Task: estimate the a learned potential, on a structure that the potential relaxed and DFT didn't result for monoclinic Na2ZnMnO4 [P2/c].
Answer: volume by a learned potential, on a structure that it relaxed and DFT didn't 10.21 Å³ per atom, formation energy by a learned potential, on a structure that it relaxed and DFT didn't -1.898 eV per atom and energy above rivals by a learned potential, on a structure that it relaxed and DFT didn't 2 meV per atom

Task: estimate the DFT-HSE06 result for tetragonal SrTiN2 [P4/nmm].
Answer: calculated least direct gap 1.94 eV
Experiment gives SrTiN2 (P4/nmm) a band gap of 1.63 eV (polycrystal, optical absorption edge).

Q: What does r²SCAN+rVV10 give for orthorhombic tantalum digermanide (TaGe2) [Fddd]?
A: The volume is 17.9 Å³ per atom.
In the lab, TaGe2 (P6222) shows a volume of 15.79 Å³/atom (diffraction).

Task: estimate the DFT-r2SCAN result for tetragonal PdAuAl4 [I41/amd].
Answer: density 6.45 g/cm³, energy above competing phases 15 meV/atom, cohesive energy 4.21 eV/atom and states at Fermi level 0.34 per eV per atom

Task: estimate the r²SCAN+D4 result for orthorhombic ditellurium chloride (Te2Cl) [Cmcm].
Answer: calculated Kane energy of the transition across the least direct gap 1.01 eV

Task: estimate the DFT-HSE06 result for Zn3GaRhO6 [R3m].
Answer: calculated band gap 2.31 eV

Task: estimate the optB86b-vdW result for rhombohedral lutetium oxide chloride (LuOCl) [R-3m].
Answer: volume 18.3 Å³ per atom

Q: What does r²SCAN+rVV10 give for WMoS4 [Cm]?
A: The energy of formation is -0.78 eV per atom.

Task: estimate the r²SCAN+rVV10, for the best-conducting or the mean polarisation result for MAX-phase Hf2SnN.
Answer: energy of the lowest plasmon for the best-conducting or the mean polarisation 16.67 eV

Task: estimate the DFT-HSE06 result for orthorhombic Tl2TiO3 [Pnma].
Answer: calculated least direct gap 2.69 eV and calculated band gap with spin-orbit coupling 2.47 eV

Task: estimate the DFT-HSE06 result for SbClF2 [P21/m].
Answer: calculated band gap 4.98 eV

Task: estimate the DFT-r2SCAN result for orthorhombic SrMgAl2 [Cmcm].
Answer: width of the hyperbolic range of photon energy 0.00 eV, chroma C* 5, lightness L* 78, redness a* 5, yellowness b* 0.00 and least plasma energy over polarisations 3.04 eV